DFT results

cubic Nb3 Ti1 [Fm-3m] by r2SCAN meta-GGA → formation energy per atom 0.0 eV/atom
Ca2CoNi3 [R-3m] by DFT (PBE) → formation energy per atom -0.1 eV/atom
MgRuCuGa [F-43m] by r2SCAN meta-GGA → formation energy per atom -0.2 eV/atom
tetragonal Al2 Cu1 Li1 S4 [I-4] by DFT (PBE) → formation energy per atom -1.1 eV/atom
monoclinic Ba3 O5 Zr1 [Cm] by HSE06 hybrid DFT → formation energy per atom -3.0 eV/atom
cubic Lu1 Rh1 Ru1 Sn1 [F-43m] by r2SCAN meta-GGA → formation energy per atom -0.7 eV/atom
tetragonal Mn3 Ti1 V1 [P4/nmm] by r2SCAN meta-GGA → formation energy per atom -0.1 eV/atom
RbFeMo2O8 [P-3m1] by HSE06 hybrid DFT → formation energy per atom -2.0 eV/atom
BaSi2 [P63/mmc] by r2SCAN meta-GGA → formation energy per atom -0.4 eV/atom; vs experiment: BaSi2 (Pnma): formation enthalpy -140 kJ/mol, or -0.484 eV/atom (powder, Knudsen effusion vapour pressures)
orthorhombic Co1 Cu2 O3 [Pmmn] by r2SCAN+U+rVV10 → formation energy per atom -0.9 eV/atom
hexagonal La1 Mn3 Ni3 [P6$_3$/mmc] by r2SCAN meta-GGA → formation energy per atom -0.2 eV/atom
trigonal Be3 C3 Sc2 [P3m1] by r2SCAN meta-GGA → formation energy per atom -0.5 eV/atom
geikielite (MgTiO$_3$) by r2SCAN meta-GGA → formation energy per atom -3.3 eV/atom; vs experiment: formation enthalpy -375.8 kcal/mol (geikielite)
orthorhombic Mn2 O5 [Cmmm] by r2SCAN+U → formation energy per atom -1.1 eV/atom
orthorhombic Be1 C1 N2 [Pnma] by r2SCAN meta-GGA → formation energy per atom -0.6 eV/atom
tetragonal As1 Ga1 Os4 Ti2 [P4/mmm] by r2SCAN meta-GGA → formation energy per atom -0.4 eV/atom
NaPb2IO6 [P21/c] by r2SCAN meta-GGA → formation energy per atom -1.1 eV/atom
KRhTe2 [R-3m] by r2SCAN meta-GGA → formation energy per atom -0.7 eV/atom
tetragonal As4 Li4 Mn4 Ni1 [P4mm] by r2SCAN meta-GGA → formation energy per atom -0.6 eV/atom
Zr2Fe3Co [R-3m] by r2SCAN meta-GGA → formation energy per atom -0.2 eV/atom
tetragonal Li1 Mn1 Te2 [I-42d] by r2SCAN meta-GGA → formation energy per atom -0.6 eV/atom
Co3Sb4O6F6 [I-43m] by r2SCAN meta-GGA → formation energy per atom -1.8 eV/atom
tetragonal N1 Te1 U1 [P4/nmm] by r2SCAN+rVV10 → formation energy per atom -1.5 eV/atom
rhombohedral Li3 O8 Rh4 [R-3m] by r2SCAN meta-GGA → formation energy per atom -1.3 eV/atom
monoclinic Mo3 Na2 O16 Te3 [C2] by r2SCANh → formation energy per atom -1.7 eV/atom
tetragonal Nb4 Si3 Ta2 [I4/mcm] by DFT (PBE) → formation energy per atom -0.6 eV/atom
Ba3Fe7O12(BO3) [R3] by r2SCAN meta-GGA → formation energy per atom -2.2 eV/atom
orthorhombic H1 I5 W2 [Amm2] by r2SCAN+U+rVV10 → formation energy per atom -0.1 eV/atom
hexagonal Bi1 C1 Sc2 [P6$_3$/mmc] by r2SCAN meta-GGA → formation energy per atom -0.8 eV/atom
orthorhombic Cs1 F7 V1 Zr1 [Cmcm] by r2SCAN+U → formation energy per atom -3.6 eV/atom
orthorhombic Ba1 Pt1 Sn1 [Pnma] by r2SCAN meta-GGA → formation energy per atom -0.9 eV/atom
tetragonal Nb1 O4 V1 [I4$_1$/a] by r2SCAN+rVV10 → formation energy per atom -2.9 eV/atom